First-principles data

Task: estimate the GGA-PBEsol result for a sheet of Hf3SSe7Sn.
Answer: ⟨dNN⟩ 2.623 Å, thickness d from the bottommost to the topmost atom 3.392 Å, length of lattice vector a 3.715 Å, b lattice parameter 12.97 Å and avg. NN distance at the Sn site (6 neighbors) 2.688 Å

Q: What does GGA-PBEsol give for CaMoO6Sr2 [Fm-3m, cubic]?
A: The compression modulus is 127 GPa.

Q: What does GGA-PBEsol give for Zn4SSe2Te [Pmm2] (+2% uniaxial strain along [100], other dimensions held)?
A: The conduction-band effective mass is 0.10 m₀.

Task: estimate the GGA-PBE result for O4ScTa [P2_1, monoclinic] (remark: doubtful).
Answer: direction-averaged hole mass mh (harmonic mean) 2.844 m₀

Task: estimate the PET-MAD-S 1.6 (machine-learned potential) result for wurtzite HgS [P63mc] (remark: without LO-TO splitting).
Answer: ω_max(Γ) 279 cm-1
Measurements on HgS (cinnabar, P3121) find a highest zone-centre phonon of 347.6 cm⁻¹ (powder, Raman spectroscopy).

Q: What does PBE0@PBE give for S7SeW4 [Cm, monoclinic]?
A: The calculated lowest direct band-gap energy E_dir is 2.712 eV.

Task: estimate the vdW-DF-C09 result for Bi3ScSeTe2 [R3m, rhombohedral].
Answer: DOS within ~0.2 eV of EF 0.524 states/eV per atom

Q: What does SevenNet-0 (machine-learned potential) give for a sheet of GaInS2?
A: The in-plane ⟨Y2D⟩ is 51.40 N/m.

Task: estimate the GGA-PBEsol result for CoInNiZr2 [Cmmm, orthorhombic] (-0.75% biaxial strain in the (001) plane).
Answer: length of lattice vector a 9.993 Å, b lattice parameter 10.09 Å, lattice parameter c 3.267 Å, volumetric mass density 8.370 g/cm^3, ⟨dNN⟩ 2.613 Å and smallest first-neighbour distance of zirconium 2.579 Å

Task: estimate the GGA-PBEsol result for N2TiZr [P-6m2, hexagonal].
Answer: E_f -2.05 eV atom⁻¹

Q: What does GLLB-SC give for cubic O3SrTi [Pm-3m, cubic] (-1% biaxial strain in the (111) plane)?
A: The calculated lowest direct band-gap energy E_dir is 4.126 eV.
Experimentally, unstrained O3SrTi (perovskite, Pm-3m) has a smallest direct gap of 3.75 eV (ellipsometry).

Q: What does GGA-PBEsol give for Li2BaSrH6 [P4/mmm]?
A: The conduction-band effective mass is 0.37 m₀.

Q: What does GGA-PBEsol give for Ge2STe [Cm] (-1% biaxial strain in the (001) plane)?
A: The calculated electronic band gap is 0.23 eV.

Q: What does LDA give for Al8Co3Ni4Rh [P4/mmm, tetragonal] (+1.5% shear strain between [110] and [001])?
A: The DOS within ~0.4 eV of EF is 0.503 states/eV per atom, the total energy per atom referenced to zero strain is 1.141 meV/atom and the shear stress is 2.125 GPa.

Q: What does GGA-PBEsol give for GeSi [P6_3/mmc, hexagonal]?
A: The cell volume per atom is 17.7 Å3/atom.

Q: What does GGA-PBE give for Ba3HfO9Ti2 [P4/mmm, tetragonal] (+1% uniaxial strain along [001])?
A: The length of lattice vector a is 4.085 Å, the lattice parameter c is 12.31 Å, the volumetric mass density is 6.711 g/cm^3, the ⟨dNN⟩ is 2.188 Å, the smallest first-neighbour distance of hafnium is 2.043 Å and the longest center-to-vertex distance in the Hf coordination polyhedron is 2.155 Å.

Q: What does PET-OMat-S (machine-learned potential) give for AsHgSe2 [R-3m, rhombohedral]?
A: The cell volume per atom is 23.9 Å3/atom.

Task: estimate the GGA-PBE result for I6LiNaO16 [P-4, tetragonal] (at 2.5 GPa).
Answer: cell volume per atom 14.8 Å3/atom

Task: estimate the GGA-PBEsol result for CdTe2Zn [P3m1, trigonal] (+1.6% uniaxial strain along [1-100], other dimensions held).
Answer: ⟨dNN⟩ 2.690 Å, smallest first-neighbour distance of cadmium 2.785 Å and longest center-to-vertex distance in the Cd coordination polyhedron 2.812 Å

Task: estimate the GGA-PBEsol result for AlN4Sc2Y [C2, monoclinic] (+0.75% biaxial strain in the (100) plane) (remark: doubtful: the gap is so narrow that the bands may be inverted).
Answer: conduction-band effective mass 0.27 m₀

Task: estimate the GGA-PBEsol result for a sheet of MoS4Zr (on the lattice of MoReS4).
Answer: WF 5.93 eV

Q: What does GGA-PBEsol give for gamma''-FeN (+1.6% uniaxial strain along [110])?
A: The volumetric mass density is 6.349 g/cm^3, the ⟨dNN⟩ is 1.807 Å, the smallest first-neighbour distance of iron is 1.807 Å, the longest center-to-vertex distance in the Fe coordination polyhedron is 1.814 Å and the mean transverse normal strain is -0.582 %.

Task: estimate the GGA-PBE result for TeMoO6 [P4mm] (remark: without LO-TO splitting).
Answer: ω_max(Γ) 923 cm-1

Q: What does GGA-PBEsol give for Fe4Pd [Fmmm, orthorhombic]?
A: The magnetization M is 2.01 Bohr magnetons per atom.

Q: What does r²SCAN give for AlNbO6Pb2 [P4/mmm, tetragonal] (remark: doubtful: it includes the strain energy of another functional's geometry)?
A: The E_f is -2.36 eV atom⁻¹.

Task: estimate the GLLB-SC result for S5Se3W4 [P3m1, trigonal].
Answer: conduction-band effective mass 0.56 m₀

Task: estimate the GGA-PBEsol result for AlCdS4Sb [I-4, tetragonal].
Answer: length of lattice vector a 5.476 Å, lattice parameter c 11.47 Å, volumetric mass density 3.760 g/cm^3, ⟨dNN⟩ 2.362 Å, smallest first-neighbour distance of sulfur 2.269 Å and longest center-to-vertex distance in the S coordination polyhedron 2.651 Å

Q: What does MS2 give for MnP-type NiSi [Pnma]?
A: The DOS within ~0.2 eV of EF is 0.256 states/eV per atom.

Q: What does GGA-PBE give for BrFRb2 [P4/mbm, tetragonal] (remark: without LO-TO splitting)?
A: The ω_max(Γ) is 207 cm-1.

Task: estimate the LDA result for InSbSe2Te [R3m].
Answer: compression modulus 43 GPa

Task: estimate the PBE+D3 result for GaAl3N2As2 [R3m].
Answer: DOS within ~0.2 eV of EF 0.161 states/eV per atom

Q: What does GGA-PBE give for chalcostibite CuS2Sb (+1.6% biaxial strain in the (001) plane)?
A: The calculated electronic band gap is 0.62 eV.
In the lab, unstrained CuS2Sb (Pnma) shows a band gap of 1.5 eV (approximate).